orthorhombic LuFeAl intermetallic (No. 38) by DFT (PBE) → magnetic moment 0.51 μB per atom; vs experimental value: LuFeAl (MgZn2 type, P63/mmc): saturation moment per atom 0.033 μB
hexagonal LiHf<sub>5</sub> intermetallic (No. 189) by DFT (PBE) → volume 21.8 Å³ per atom
SrCd2O3 (Cmmm) by DFT (PBEsol) → formation energy -1.46 eV per atom
hexagonal SiO<sub>2</sub> (No. 180) by DFT (PBEsol) → calculated smallest direct gap 5.654 eV; vs experimental value: SiO2 (P42/mnm): optical gap 8.75 eV (single crystal, 290 K, optical absorption threshold)
B2 TiZn (No. 221) by DFT (PBEsol) (remark: doubtful) → shear modulus (Hill average) 57.49 GPa, Young's modulus (Hill average) 150.2 GPa, elastic constant C11 157.0 GPa, Poisson's ratio (Hill average) 0.306
trigonal TaNbC<sub>2</sub> (tantalum niobium carbide) (No. 164) by DFT (PBE) → density of states within about 0.2 eV of the Fermi level 0.461 states/eV per atom, mean Fermi velocity 4.186 10⁵ m/s, Drude plasma energy (mean over directions) 4.638 eV, Drude plasma energy (in the basal plane) 4.255 eV, Drude plasma energy (along c) 5.323 eV, resistivity times mean free path, ρλ (mean over directions) 11.18 10⁻¹⁶ Ω m²
TiZrBi<sub>2</sub>Br<sub>2</sub> (titanium zirconium bismuth bromide), 2D sheet by vdW-DF-cx (remark: doubtful: it includes the strain energy of another functional's geometry) → formation energy -0.59 eV per atom
hexagonal BaLi<sub>2</sub> intermetallic (No. 191) by DFT (r2SCAN) → formation energy 0.05 eV per atom
trigonal SiGe (No. 156), +0.75% biaxial strain in the (0001) plane by PET-OMAD-S (machine-learned potential) → energy relative to the unstrained cell 1.275 meV/atom, mean in-plane stress, positive in tension 1.269 GPa
monoclinic Rb<sub>2</sub>GeS<sub>3</sub> (No. 12), -0.5% biaxial strain in the (100) plane by MACE-MPA-0+D3(BJ) (machine-learned potential) → volume 30.2 Å³ per atom; vs experimental value: unstrained Rb2GeS3 (C2/m): volume 30.40 Å³/atom (296 K, diffraction)
tetragonal NiCuAl<sub>4</sub> intermetallic (No. 123) by DFT-LDA (remark: doubtful: it includes the strain energy of another functional's geometry) → formation energy -0.20 eV per atom
cubic LaB<sub>6</sub> (lanthanum boride) (No. 221), at 7.5 GPa by DFT (PBEsol) → lattice constant a 4.078 Å, density 4.990 g/cm³, mean distance to the nearest neighbour 1.820 Å, shortest distance from La to its first shell of neighbours 2.996 Å, longest distance from La to its first shell of neighbours 2.996 Å, change in volume -3.795 %; vs experimental value: LaB6 (CaB6 type, Pm-3m): a = 4.157 Å (single crystal, 298 K, Al-flux grown, X-ray diffraction); LaB6 (Pm-3m) at ambient pressure: density 4.73 g/cm³